First-principles data

Within SCAN, Sc2In (P63/mmc) is found to have a density of electronic states g(E) within roughly 0.2 eV on either side of the Fermi level of 1.375 states/eV per atom.
Within GGA-PBE, Ni$_2$CoFeB$_2$ (Fmm2, #42) is found to have a density of electronic states g(E) within roughly 0.2 eV on either side of the Fermi level of 0.917 states/eV per atom, a spin polarization around the Fermi energy of -38.87 % and a maximum atom-resolved spin moment of 2.057 μ_B.
EuGe$_2$ (P6/mmm, #191) (+1% isotropic strain within the (0001) plane) was studied in DFT-LDA (remark: doubtful), where its density of electronic states g(E) within roughly 0.2 eV on either side of the Fermi level equals 0.790 states/eV per atom and its spin polarization around the Fermi energy equals 49.51 %.
TbCoGa5 (P4/mmm) (biaxially strained by +3.6% in the (100) plane) was studied in GGA-PBE, where its density of electronic states g(E) within roughly 0.2 eV on either side of the Fermi level equals 0.976 states/eV per atom, its spin polarization around the Fermi energy equals -67.72 %, its maximum atom-resolved spin moment equals 5.721 μ_B, its energy relative to the unstrained structure equals 23.88 meV atom⁻¹ and its average in-plane stress (σ$_{xx}$ + σ$_{yy}$)/2 (tensile > 0) equals 5.573 GPa.
Within DFT-LDA, Ru2FeSn (Fm-3m) is found to have a density of electronic states g(E) within roughly 0.2 eV on either side of the Fermi level of 0.834 states/eV per atom, a mean Fermi velocity ⟨v$_F$⟩ of 3.003 10⁵ m/s, a spin polarization around the Fermi energy of 34.95 % and a maximum atom-resolved spin moment of 2.975 μ_B. Experimentally, Ru2FeSn (Fm-3m) has an ordered moment of 3.16 μB (for Fe, at 15 K, by neutron diffraction, on a powder).
Ti$_3$TaSi$_4$ (Pmmm, #47) ((100) plane strained biaxially by +2.4%, remaining dimensions unchanged) was studied in DFT-LDA, where its density of electronic states g(E) within roughly 0.2 eV on either side of the Fermi level equals 0.601 states/eV per atom, its energy relative to the unstrained structure equals 16.46 meV atom⁻¹ and its average in-plane stress (σ$_{xx}$ + σ$_{yy}$)/2 (tensile > 0) equals 7.630 GPa.
Within GGA-PBE, TaSi$_3$C$_2$Ge$_2$ (P3m1, #156) is found to have a density of electronic states g(E) within roughly 0.2 eV on either side of the Fermi level of 0.240 states/eV per atom.
Within rev-vdW-DF2, AlAgCo (I4mm, #107) (under uniaxial strain of +1.6% in the [001] direction) (remark: doubtful) is found to have a density of electronic states g(E) within roughly 0.2 eV on either side of the Fermi level of 0.483 states/eV per atom.